Simulation summary

formula	symmetry	case	method	remark	result	observed
Cd₆S₃Se₂Te	No. 157	-	PET-OMAD-S (machine-learned potential)	-	energy of formation -0.55 eV per atom	-
ZnInAlO₄	No. 74	-	HSE03	-	theoretical band gap 3.61 eV	-
wurtzite AlSb	P63mc	-2.25% uniaxial strain along [0001]	r²SCAN	-	volume 29.1 Å³ per atom	unstrained AlSb (F-43m): volume 28.86 Å³/atom (diffraction)
10H-carborundum	No. 156	-	GGA-PBEsol	-	lowest optical phonon at the zone centre (negative if imaginary) 89.54 cm⁻¹; mean electronic relative permittivity 7.188	SiC (phase not stated): electronic permittivity 6.65 (298 K)
Ni₂AsSb	No. 187	-	GGA-PBE	-	density of states within about 0.2 eV of the Fermi level 0.558 states/eV per atom; mean Fermi velocity 5.670 10⁵ m/s; shear modulus (Hill average) 40.54 GPa; Young's modulus (Hill average) 109.5 GPa; elastic constant C11 174.2 GPa; elastic constant C12 101.2 GPa	-
Hf2ZrVO8	Cmmm	-3.6% biaxial strain in the (001) plane	r²SCAN	-	lattice constant a 6.446 Å; lattice constant b 6.485 Å; lattice constant c 6.513 Å; density 7.650 g/cm³; mean distance to the nearest neighbour 1.963 Å; shortest distance from Zr to its first shell of neighbours 2.007 Å	-
Cd₅HgSe₆	No. 164	-	GGA-PBEsol	-	lattice constant a 3.974 Å; lattice constant c 19.61 Å; density 7.652 g/cm³; mean distance to the nearest neighbour 2.813 Å; shortest distance from Se to its first shell of neighbours 2.807 Å; longest distance from Se to its first shell of neighbours 2.847 Å	-
Al₂CS	No. 160	-	GGA-PBEsol	-	volume 15.3 Å³ per atom	-
W₄Se₅S₃	No. 8	(100) biaxial strain, ε = -1.2%	PBE+D3(BJ)	-	volume 18.6 Å³ per atom	-
Pb5CdSe6	C2/m	-	GGA-PBEsol	doubtful	mean electron mass 0.17 electron masses	-
NbWCP	Pmma	-	GGA-PBEsol	-	density of states within about 0.2 eV of the Fermi level 0.493 states/eV per atom	-
TiMn₂	No. 194	-	RPBE	-	energy of formation -0.23 eV per atom	formation enthalpy -86.75 kJ/mol (298 K, drop calorimetry)
SnSiGeO₆	No. 1	(001) biaxial strain, ε = -4.5%	r²SCAN	-	lattice constant a 4.662 Å; lattice constant b 4.952 Å; lattice constant c 5.883 Å; density 4.341 g/cm³; mean distance to the nearest neighbour 1.695 Å; shortest distance from Ge to its first shell of neighbours 1.730 Å	-
Mg2Pb	Fm-3m	-1.5% biaxial strain in the (001) plane	GGA-PBEsol	doubtful: the k-mesh, or the interpolation on it, may be too coarse	density of states within about 0.2 eV of the Fermi level 0.106 states/eV per atom	-
Mg₂ZnSTe₂	No. 156	-	HSE06@PBE	-	theoretical smallest direct gap 1.291 eV	-
V₄Au₅	No. 139	-	rVV10	-	density of states within about 0.2 eV of the Fermi level 0.786 states/eV per atom	-
Rb₂K₂PCl	No. 166	-	PET-OMat-S (machine-learned potential)	-	shear modulus (Hill average) 4.85 GPa; Young's modulus (Hill average) 12.41 GPa; elastic constant C11 18.19 GPa; elastic constant C12 6.50 GPa; elastic constant C13 5.42 GPa; elastic constant C33 14.10 GPa	-
Bi₃SbTe₆	-	2D slab, biaxially strained in plane by +3.2%	HSE06@PBE	-	ionization potential 5.67 eV	-
Hg₂CrO₄	No. 139	-	GGA-PBE	-	volume 13.1 Å³ per atom	-
SnPb₂SeTe₂	No. 164	-	PET-OMat-S (machine-learned potential)	-	volume 32.8 Å³ per atom	-
LiGaMo₂O₈	No. 2	(010) biaxial strain, ε = -1.2%	r²SCAN	-	theoretical smallest direct gap 3.874 eV	-
zirconium diarsenide	No. 62	(100) biaxial strain, ε = +4.5%	rSCAN	-	density of states within about 0.4 eV of the Fermi level 0.210 states/eV per atom	-
tantalum monophosphide	No. 187	fixed MoP cell	GGA-PBEsol	-	density of states within about 0.2 eV of the Fermi level 0.152 states/eV per atom; mean Fermi velocity 4.727 10⁵ m/s; shear modulus (Hill average) 158.8 GPa; Young's modulus (Hill average) 407.3 GPa; elastic constant C11 402.2 GPa; elastic constant C12 206.9 GPa	-
IrCoNi₆Si₈	No. 6	-	GFN1-xTB (tight binding)	doubtful: it relaxed to a cell whose proportions differ from the given one's by over 8%	volume 13.8 Å³ per atom	-
scandium sesquitelluride	-	2D slab, uniaxial Δa/a0 = +2%, with a the shortest lattice vector	LDA	without LO-TO splitting	top optical phonon 255 cm⁻¹	-
silver gallate	No. 156	-	GGA-PBE	-	mean Fermi velocity 1.273 10⁵ m/s	-
HfTiRu₂O₈	No. 10	-	r²SCAN	-	shortest distance from Ti to its first shell of neighbours 1.984 Å; longest distance from Ti to its first shell of neighbours 1.989 Å	-
La₂LuYO₆	No. 6	-	GGA-PBEsol	-	energy of formation -3.50 eV per atom	-
Bi2FeAlO6	P4/mmm	-	optB86b-vdW	doubtful	largest spin moment on one atom 2.045 μB	-
Pb₂HfTiO₆	No. 225	+2.4% [110] uniaxial strain, lateral dimensions fixed	r²SCAN	-	mean distance to the nearest neighbour 2.139 Å; shortest distance from Pb to its first shell of neighbours 2.742 Å; longest distance from Pb to its first shell of neighbours 2.988 Å	-
CuFeOS	P3m1	-	GGA-PBE	not the ground state	energy of formation -0.49 eV per atom	-
ZnSnBr6	-	sheet	LDA	-	theoretical band gap 1.81 eV	-